Calculated properties

As measured, MgGeO3 (R-3) has a volume of 9.67 Å³/atom (diffraction). When ilmenite-type magnesium metagermanate is calculated with SevenNet-0 (machine-learned potential), the average volume per atom is 10.1 Å³/atom.
We ran PBEsol on Ge3Sn2SiN8 (No. 6) and found that its average volume per atom is 13.4 Å³/atom.
Experimentally, LaSi (Pnma) has a volume of 25.16 Å³/atom (diffraction). When FeB-type lanthanum monosilicide (No. 62) is calculated with PBE, the average volume per atom is 25.6 Å³/atom.
When AlB3N4 (P-6m2) is calculated with LDA, the average volume per atom is 10.0 Å³/atom.
We ran WC on ordered InSb0.5P0.5 (No. 156) and found that its average volume per atom is 30.2 Å³/atom.
When PtSb (P63/mmc) is measured, the volume is 20.10 Å³/atom (diffraction). When stumpflite (PtSb) is calculated with PET-OMAD-S (machine-learned potential), the average volume per atom is 20.6 Å³/atom.
Experimentally, LaCuO2 (R-3m) has a volume of 18.10 Å³/atom (diffraction). When delafossite LaCuO2 is calculated with PBE, the average volume per atom is 18.6 Å³/atom.
We ran PBE on Ge5Si (No. 44) and found that its average volume per atom is 23.3 Å³/atom.